First-principles data

VMn₂O₅ (Cc) | r2SCAN+U | magnetic moment 1.1 μB/atom
NiY₂BaO₅ (Immm) | r2SCAN+U | calculated band gap 2.7 eV [observed: band gap 2.3 eV (photoemission and inverse photoemission)]
Y₂AgKSe₄ (Imma) | r2SCAN | volume 26 Å³/atom
CuCs₂P (Cmcm) | PBE | density 4.39 g/cm³ | cohesive energy 2.39 eV/atom
RhNi₂CaO₆ (C2) | r2SCAN (remark: the magnetic order is undecided) | magnetic moment 0.0 μB/atom
Sr2CoO2(BO3) (P1) | r2SCAN+U | density 4.98 g/cm³
MnRbI₃ (Imma) | r2SCAN | volume 38 Å³/atom
spinel Co₂CdO₄ | r2SCAN | density 6.73 g/cm³ | energy above competing phases -10 meV/atom | cohesive energy 4.44 eV/atom
CsPdF3 (P63/mmc) | PBE | largest atomic moment 1.32 μB | magnetisation 0.00 T | lead of parallel spins over the best other order -1 meV per magnetic atom
NaGe3P3 (Pmc21) | r2SCAN | volume 23 Å³/atom [observed: volume 22.51 Å³/atom (93 K, diffraction)]
SrOHBr (C2/m) | r2SCAN | formation energy -2.2 eV/atom
BiEuO₄ (P2/c) | HSE06 | band gap by HSE06 2.04 eV
AuAg₂LiCl₆ (P1̄) | HSE06 | calculated band gap 1.8 eV
PbTa₄As₃ (Pmm2) | r2SCAN | bulk modulus 162 GPa
NaZnAs (P63/mmc) | HSE06 | calculated least direct gap 1.25 eV
CoF₃ (Ibam) | r2SCAN+U | magnetic moment 0.0 μB/atom